First-principles data

SevenNet-0 (machine-learned potential) gives B19 WIr (Pmma) (-1.5% biaxial strain in the (010) plane) a lowest optical phonon at the zone centre (negative if imaginary) of 68.62 cm⁻¹.

SevenNet-0 (machine-learned potential) gives Mo3Rh2Ni (P-6m2) a shear modulus (Hill average) of 19.24 GPa, a Young's modulus (Hill average) of 56.00 GPa, an elastic constant C11 of 231.2 GPa, an elastic constant C12 of 228.8 GPa, an elastic constant C13 of 153.2 GPa and an elastic constant C33 of 369.9 GPa.

PET-MAD-S 1.6+D3(BJ) (machine-learned potential) gives SrH2S2 (P-3m1) a volume of 21.7 Å³/atom.

DFT-PBEsol gives Na2BaSrSb2 (P-4m2) an elastic Debye temperature of 171.8 K.

MACE-MPA-0+D3(BJ) (machine-learned potential) predicts that LiAl2BiO6 (R3) has an elastic constant C44 of 78.58 GPa, a highest zone-centre vibration of the computed cell of 670.5 cm⁻¹, a Poisson's ratio (Hill average) of 0.275, a longitudinal speed of sound in a polycrystal of 6.680 km/s, a transverse speed of sound in a polycrystal of 3.719 km/s and an elastic Debye temperature of 569.9 K.

DFT-r2SCAN gives C2Si3 (C2/m) a mean distance from the C site to its 4 nearest neighbours of 1.812 Å.

CHGNet 0.3.0 (machine-learned potential) predicts that Ni5Al3 (Cmmm) (under biaxial strain of +3% in the (010) plane, other dimensions fixed) (remark: doubtful: it relaxed to a cell whose proportions differ from the given one's by over 8%; without LO-TO splitting) has a highest zone-center phonon frequency of 294 cm-1.

DFT (LDA) predicts that CuZnGa (P-62m) has a density of states within about 0.2 eV of the Fermi level of 0.221 states/eV per atom.

DFT-HSE06 predicts that SrAg5 (P6/mmm) ((11-20)-plane biaxial strain: -1.5%) has a volume of 22.0 Å³/atom. Measurements on unstrained SrAg5 (P6/mmm) find a volume of 21.29 Å³/atom (diffraction).

DFT-r2SCAN predicts that zinc-blende magnesium selenide (F-43m) has a highest zone-centre vibration of the computed cell of 274.3 cm⁻¹.

optB88-vdW gives PtTe (R-3m) (under biaxial strain of +1.6% in the (0001) plane, other dimensions fixed) a density of states within about 0.2 eV of the Fermi level of 0.534 states/eV per atom, a mean Fermi velocity of 6.753 10⁵ m/s, an energy relative to the unstrained cell of 7.367 meV/atom and a mean in-plane stress, positive in tension of 2.791 GPa.

DFT-HSE06 gives Cu2AlGaS2Se2 (C2) a highest zone-centre vibration of the computed cell of 421.4 cm⁻¹ and an energy of mixing from CuAlSSe and CuGaSSe in the I212121 structure of 0.906 meV/atom.